Simulation summary

compound	symmetry	system	method	remark	result	observed
NiFeTl₂O₄	C2/c	-	PBE+U	-	atomic volume 13.6 A^3/atom	-
Ti6AlSiC4	P-6m2	+3% biaxial strain in the (0001) plane, other dimensions held	GGA-PBEsol	-	density of states N(E) averaged over approximately EF ± 0.4 eV 0.316 states/eV per atom; energy difference ΔE with respect to the unstrained lattice 28.99 meV per atom; ⟨σ∥⟩ (tension positive) 12.32 GPa	-
SnOsTe	Pmn2₁	-	GGA-PBE	-	formation energy 0.03 eV per atom	-
In₂NP	R3m	(0001) in-plane biaxial strain of +1%	GGA-PBE	-	energy difference ΔE with respect to the unstrained lattice 1.791 meV per atom; ⟨σ∥⟩ (tension positive) 1.446 GPa	-
cubic ZrN	-	(110) in-plane biaxial strain of +4.5%	vdW-DF	-	atomic volume 13.3 A^3/atom	unstrained ZrN (Fm-3m): volume 11.99 Å³/atom (diffraction)
ordered Mg₀.₅Zn₀.₅O	Pmc2₁	-1.6% strain applied along the [100] axis	r²SCAN	-	energy difference ΔE with respect to the unstrained lattice 1.350 meV per atom; tension-positive uniaxial stress -2.188 GPa	-
Al3GaO6	Cm	+3% biaxial strain in the (010) plane	r²SCAN	-	lowest ω_opt(Γ) (< 0 if imaginary) 157.4 cm⁻¹	-
CoRu₂Ir	P6̄m2	-	LDA	-	density of states N(E) averaged over approximately EF ± 0.2 eV 0.998 states/eV per atom; spin polarization around the Fermi energy 3.85 %; highest spin magnetic moment among all atomic sites 0.954 μ_B	-
ZnCaO₂	R3̄m	R3m configuration, 50% heteroatomic pairs	LDA	doubtful: it includes the strain energy of another functional's geometry	ΔE relative to the R3̄m ordered structure (25% unlike pairs) -13.05 meV per atom	-
Hf2ZrTiSe8	P-3m1	+1.2% biaxial strain in the (0001) plane	r2SCAN+D3(BJ)	-	atomic volume 24.8 A^3/atom	-
ZrPbO₂Se	P4/mmm	at p = 7.5 GPa	GGA-PBEsol	without LO-TO splitting	highest Γ-point phonon frequency 486 cm⁻¹	-
ordered NbAs₀.₂₅P₀.₇₅	Cm	-	rSCAN	doubtful: it includes the strain energy of another functional's geometry	relative energy E_rel (reference: Pmm2 ordering) 4.466 meV per atom	-
ordered Sc₀.₂₅In₀.₂₅Al₀.₅N	I4̄	+2% (001) biaxial strain, out-of-plane dimension fixed	LDA	-	energy difference ΔE with respect to the unstrained lattice 11.33 meV per atom; ⟨σ∥⟩ (tension positive) 7.169 GPa	-
ordered HfS₀.₅SeTe₀.₅	P3m1	+3.38% [112̄0]/[0001] shear strain	r2SCAN+D3(BJ)	-	energy difference ΔE with respect to the unstrained lattice 0.939 meV per atom; shear stress component 0.344 GPa	-
LiOH	P4/nmm	+1.5% strain applied along the [100] axis	MACE-MPA-0+D3(BJ) (machine-learned potential)	-	atomic volume 8.9 A^3/atom	unstrained LiOH (P4/nmm): volume 9.08 Å³/atom (diffraction)
B2 AlNi	Pm3̄m	-	GGA-PBEsol	-	atomic volume 11.7 A^3/atom	volume 11.96 Å³/atom (diffraction)
SnSiO4	Pc	+2% biaxial strain in the (001) plane	GGA-PBEsol	-	conduction-band effective mass 0.62 mₑ	-
Sb₂TaOsO₈	I4̄	-	SevenNet-l3i5 (machine-learned potential)	-	atomic volume 13.3 A^3/atom	-
Mo₃TaS₈	Imm2	-	LDA	doubtful: it includes the strain energy of another functional's geometry	formation energy -1.18 eV per atom	-
CdPbS₂	R3̄m	-	GGA-PBE	-	calculated density 6.704 g cm⁻³; average nearest-neighbor distance 2.829 angstrom; a 4.067 angstrom; cell parameter along the c axis 19.91 angstrom; mean S-site bond distance (CN = 6) 2.878 angstrom	-
Fe₅Y	P6/mmm	(0001) in-plane biaxial strain of -2%	GGA-PBEsol	-	atomic volume 13.1 A^3/atom	unstrained Fe5Y (P6/mmm): volume 13.90 Å³/atom (diffraction)
TaSeTe	P6̄m2	-	rev-vdW-DF2	-	formation energy -0.53 eV per atom	-
beta-MgPd3	Pm-3m	-	GGA-PBE	-	density of states N(E) averaged over approximately EF ± 0.2 eV 0.952 states/eV per atom; mean Fermi velocity ⟨vF⟩ 3.170 10⁵ m/s; unscreened plasma energy averaged over polarisation directions 5.796 eV; ⟨ρλ⟩ (orientational average) 8.299 10⁻¹⁶ Ω m²	-
Cd2SeTe	R3m	-	HSE06@PBE	-	calculated band gap 0.80 eV	-
PtPd3Ni2Si3	Amm2	-2% uniaxial strain along [001]	optB88-vdW	-	density of states N(E) averaged over approximately EF ± 0.2 eV 0.219 states/eV per atom	-
Mg2ZnHgSTe3	Pmm2	-	LDA	-	reciprocal of the direction-averaged inverse hole effective mass 0.529 mₑ	-
ordered W₀.₆Mo₀.₄N	P6̄m2	uniaxial strain ∥ [112̄0]: +1.6%, transverse dimensions constant	LDA	-	density of states N(E) averaged over approximately EF ± 0.2 eV 0.562 states/eV per atom	-
NbRu₄CrN₆	P3̄m1	-	PET-OMat-S (machine-learned potential)	-	Hill shear modulus 70.87 GPa; Young's modulus (Voigt–Reuss–Hill average) 196.0 GPa; elastic stiffness constant C11 444.6 GPa; elastic stiffness constant C12 305.4 GPa; elastic stiffness constant C13 176.2 GPa; elastic stiffness constant C33 361.4 GPa	-
zinc-blende CdS	F-43m	-	r²SCAN	-	calculated direct gap Eg,dir 1.516 eV	band gap 2.4 eV (zincblende, 300 K, direct)
ordered CuIn₀.₅Ga₀.₅O₂	P3̄m1	(0001) in-plane biaxial strain of -2.4%	r²SCAN	-	calculated band gap 0.68 eV	-
ordered GaSe₀.₇₅S₀.₂₅	P3m1	+3.6% [112̄0]/[0001] shear strain	vdW-DF	-	reciprocal of the direction-averaged inverse hole effective mass 0.270 mₑ	-
ordered In₀.₅Ga₀.₅N	Cm	+3% strain applied along the [001] axis	GGA-PBEsol	-	calculated direct gap Eg,dir 0.400 eV	In0.5Ga0.5N (alloy, wurtzite, P63mc): band gap 1.75 eV (film, 295 K, optical absorption)